Simulation summary

Task: estimate the DFT-r2SCAN result for CsGeH in P2_1/m.
Answer: hole effective mass (harmonic mean over directions) 1.078 m0

Task: estimate the rVV10 result for C11H12FIN4O3 in P1 (at 1 GPa) (remark: without LO-TO splitting).
Answer: ω_max(Γ) 3536 cm^-1

Task: estimate the DFT-r2SCAN result for Ge6Pt7Zr4 in Im-3m (pressure: 5 GPa).
Answer: N(E) within ~0.4 eV of EF 0.691 states/eV per atom

Q: What does DFT-PBEsol give for ordered Si0.5Ge0.25Sn0.25 in P2/m (+1.5% biaxial strain in (010), no Poisson relaxation)?
A: The elastic strain energy is 5.118 meV atom⁻¹ and the mean biaxial stress (tension positive) is 2.303 GPa.

Task: estimate the DFT-r2SCAN result for Lu2NO in P4/mmm.
Answer: computed energy gap 0.00 eV

Task: estimate the DFT-PBEsol result for Ni5V in Cmmm (uniaxial [001] strain of +1.5%).
Answer: N(E) within ~0.2 eV of EF 1.070 states/eV per atom, elastic strain energy 1.389 meV atom⁻¹ and uniaxial stress σ (positive in tension) 2.838 GPa

Q: What does PBEsol+DMFT give for Au5Fe3 in P2/m (remark: not the ground state)?
A: The maximum dynamically screened moment of a d shell in the paramagnetic state is 2.761 Bohr magnetons and the max. d-shell μ_inst is 2.860 Bohr magnetons.

When LaOBr (P4/nmm) is measured, the volume is 21.31 Å³/atom (diffraction).
Q: What does vdW-DF-cx give for LaOBr in P4/nmm?
A: The atomic volume is 20.8 Å³/atom.

Q: What does DFT-r2SCAN give for Ta3Ti5 in R32?
A: The atomic volume is 17.6 Å³/atom.

Task: estimate the DFT-HSE06 result for OSZr in P4/nmm (same cell size and shape as UOS).
Answer: computed minimum direct energy gap 2.034 eV

As measured, FePt (P4/mmm) has a volume of 13.80 Å³/atom (diffraction).
Task: estimate the r2SCAN+rVV10 result for L10-ordered FePt (remark: not the ground state).
Answer: atomic volume 13.8 Å³/atom

Q: What does HISS give for Ag2Au3CuIn4Sn2 in Pmm2 (remark: doubtful: it includes the strain energy of another functional's geometry)?
A: The energy relative to the ordered Fmm2 structure is 2.102 meV atom⁻¹.

Q: What does DFT-HSE06 give for O4RbRe in I4_1/a (under biaxial strain of +2% in the (100) plane)?
A: The computed minimum direct energy gap is 5.819 eV.

Q: What does DFT-r2SCAN give for Ga2IrO6 in Pnnm?
A: The computed energy gap is 0.00 eV.

Task: estimate the PBEsol+SOC result for Co5Cr2W in Cmmm (remark: doubtful).
Answer: N(E) within ~0.2 eV of EF 1.305 states/eV per atom, largest atomic spin magnetic moment 1.087 Bohr magnetons and magnitude of the largest atomic orbital magnetic moment 0.062 Bohr magnetons

Q: What does SCAN give for CNb in P-6m2 (uniaxial [0001] strain of +0.8%)?
A: The N(E) within ~0.2 eV of EF is 0.804 states/eV per atom and the ⟨vF⟩ is 3.695 10⁵ m/s.

Task: estimate the PET-OMat-S (machine-learned potential) result for BeCd3S2Se2 in R3m.
Answer: ΔEf -0.63 eV/atom

Task: estimate the PBEsol+SOC result for FeIO in P2/c.
Answer: magnetization M 0.00 Bohr magnetons per atom

Task: estimate the DFT-r2SCAN result for Ba3ZrTi2O9 in Pmm2.
Answer: unit cell dimension a 4.078 Å, unit-cell parameter b 12.10 Å, length of lattice vector c 4.159 Å, ρ_calc 6.012 g/cm3, nearest-neighbor distance averaged over all atoms 2.124 Å and shortest Zr–neighbor distance in the first coordination shell 2.039 Å

Q: What does PBEsol+D3 give for BaSi7P10 in P1?
A: The computed energy gap is 0.64 eV.

Q: What does DFT-r2SCAN give for Fe7Ni in Cmmm (remark: doubtful: it includes the strain energy of another functional's geometry)?
A: The ΔEf is 0.02 eV/atom.

Task: estimate the r2SCAN+rVV10 result for Br2Cr2OS in Pmmn.
Answer: longest Cr bond length in the first coordination shell 2.499 Å

Task: estimate the DFT-PBEsol result for Ba4O9Ta2 in P6_3/m (uniaxial [1-100] strain of +1.2%) (remark: without LO-TO splitting).
Answer: ω_max(Γ) 786 cm^-1

Measurements on unstrained YN (Fm-3m) find a volume of 14.50 Å³/atom (diffraction).
Q: What does MACE-MPA-0+D3(BJ) (machine-learned potential) give for rock-salt YN in Fm-3m (-1.6% biaxial strain in the (110) plane)?
A: The atomic volume is 14.2 Å³/atom.